Calculated properties

rhombohedral InGaO<sub>3</sub> (R-3, No. 148) by r²SCAN → volumetric mass density 6.94 g/cm^3, ΔE vs. competing phases 44 meV/atom, cohesive energy per atom 4.68 eV/atom
tetragonal PrZnAsO (P4/nmm, No. 129) by r²SCAN → heat of formation -1.97 eV/atom
orthorhombic Co<sub>5</sub>Al<sub>3</sub> (Cmmm, No. 65) by r²SCAN → average volume per atom 11.4 Å3/atom
monoclinic Ag<sub>11</sub>V<sub>12</sub>O<sub>36</sub> (C2, No. 5) by r2SCAN+U (remark: the magnetic order is undecided) → largest atom-resolved magnetic moment 0.17 Bohr magnetons, ferromagnetic stabilization energy relative to the lowest competing magnetic order 0.0 meV per magnetic atom
rhombohedral MgAuW<sub>3</sub>N<sub>5</sub> (R3m, No. 160) by r²SCAN → heat of formation -0.60 eV/atom
cubic Mg<sub>3</sub>NF<sub>3</sub> (Pm-3m, No. 221), H interstitial by r2SCAN, against HSE06's band edges → donor ionization energy ΔE<sub>D</sub> from the conduction band edge 1.65 eV, deepest defect level measured from the nearest band edge 1.65 eV, defect acceptor level above the valence band edge 3.70 eV, formation energy of H_i⁺ at the VBM -1.11 eV
trigonal Li<sub>2</sub>SrSiO<sub>4</sub> (P3<sub>1</sub>21, No. 152) by PBEsol ΔSCF, scaled to measurement → estimated lowest 4f→5d absorption energy of Ce³⁺ 3.27 eV
(0 0 1)-oriented triclinic Th<sub>7</sub>Zr<sub>3</sub>O<sub>20</sub> surface (P-1, No. 2) by r²SCAN → specific surface energy 0.91 J/m^2
2H-CuScO2 (P63/mmc) by r²SCAN → bulk elastic modulus 150 GPa
(1 0 3)-oriented tetragonal BaBe<sub>2</sub>N<sub>2</sub> surface (I4/mcm, No. 140) by r2SCAN+rVV10 → specific surface energy 1.13 J/m^2
YMnFeO4 (Pnma) by r²SCAN → elongation of the Wulff shape 1.11, Wulff shape flatness 1.05, Wulff area fraction of the main facet family 39 %, ⟨γ⟩_Wulff 1.10 J/m^2, energy of formation for a particle 5 nanometres in size -2.416 eV/atom, sphericity of the equilibrium crystal shape 0.92
TaNi4Be (P4/nmm) by r²SCAN → volumetric mass density 10.77 g/cm^3, ΔE vs. competing phases 6 meV/atom, cohesive energy per atom 5.44 eV/atom, DOS(E<sub>F</sub>) 0.31 per eV per atom
CrFe2 (P-3m1), (10-10) surface by r²SCAN → specific surface energy 3.01 J/m^2
cubic Mg<sub>13</sub>Cd<sub>4</sub>Al<sub>12</sub> (I-43m, No. 217) by GGA-PBEsol → calculated VBM–CBM gap 0.00 eV
triclinic KFeSi<sub>3</sub>O<sub>8</sub> (P-1, No. 2) by r2SCAN+U → heat of formation -2.77 eV/atom
(1 0 1)-oriented tetragonal VRe<sub>4</sub>B<sub>3</sub> surface (I4/mcm, No. 140) by GGA-PBEsol → specific surface energy 3.19 J/m^2
CuAu-ordered CuInTe2 (P-4m2) by HSE06 → calculated direct gap E<sub>g</sub>^dir 0.87 eV; vs experimental value: CuInTe2 (chalcopyrite, I-42d): band gap = 0.97 eV (single crystal, 1.1e+17 carriers per cm³, 300 K, n-type, annealed in In, optical absorption)
(2 0 1)-oriented orthorhombic Sb<sub>2</sub>TeSe<sub>2</sub> surface (Pnma, No. 62) by r2SCAN+rVV10 → specific surface energy 0.28 J/m^2
monoclinic TlInS<sub>2</sub> by HSE06 → ΔE vs. competing phases -34 meV/atom
orthorhombic Rb<sub>2</sub>LiVSe<sub>4</sub> (Fddd, No. 70) by r2SCAN+rVV10 → magnetization M 0.00 μ_B/atom
cubic La<sub>2</sub>Sn<sub>2</sub>O<sub>7</sub> (Fd-3m, No. 227) by r²SCAN → average volume per atom 14.0 Å3/atom
cubic YB<sub>3</sub>C<sub>3</sub> (Pm-3n, No. 223) by HSE06 → calculated direct gap E<sub>g</sub>^dir 2.27 eV, calculated E<sub>gap</sub> with SO coupling 1.01 eV
Rb2CuNbTe4 (Fddd) by r2SCAN+rVV10 → heat of formation -0.77 eV/atom
cubic DyMgNi<sub>4</sub> (F-43m, No. 216) by r²SCAN (remark: 4f moments left out; the magnetic order is undecided) → largest atom-resolved magnetic moment 0.08 Bohr magnetons, magnetic polarization J 0.03 T, absolute value of the spin polarization at E<sub>F</sub> 10 %, ferromagnetic stabilization energy relative to the lowest competing magnetic order 0.0 meV per magnetic atom
orthorhombic Cs<sub>12</sub>Ag<sub>5</sub>BiCuV<sub>5</sub>Te<sub>20</sub>Se<sub>4</sub> (F222, No. 22), neutral vacant Ag site, Ag-rich growth conditions by r2SCAN+rVV10 → formation energy 1.07 eV
orthorhombic BaSc<sub>4</sub>ReOsSb (Cmcm, No. 63) by r2SCAN+rVV10 → average volume per atom 23.9 Å3/atom
Rb2CaHfO4 (P2/c) by r2SCAN+U ΔSCF, scaled to measurement → estimated lowest 4f→5d absorption energy of Ce³⁺ 2.25 eV
rhombohedral KLiPt<sub>4</sub>Al<sub>8</sub> (R-3m, No. 166), compare: mixture by PBEsol against the same mixture relaxed again → E(compound) − E(competing-phase mixture) in PBEsol 53 meV/atom
(0 1 0)-oriented orthorhombic InCl surface (Cmcm, No. 63) by r²SCAN → valence band maximum below the vacuum level 4.53 eV
trigonal ZnMnTeO<sub>6</sub> (P312, No. 149) by r²SCAN → heat of formation -1.51 eV/atom
trigonal FeCo<sub>8</sub> (P-31m, No. 162) by r²SCAN → magnetization M 1.93 μ_B/atom
hexagonal ZrI<sub>3</sub> (P6<sub>3</sub>/mcm, No. 193) by r2SCAN+D3 → modulus of rigidity 11 GPa, tensile modulus 26 GPa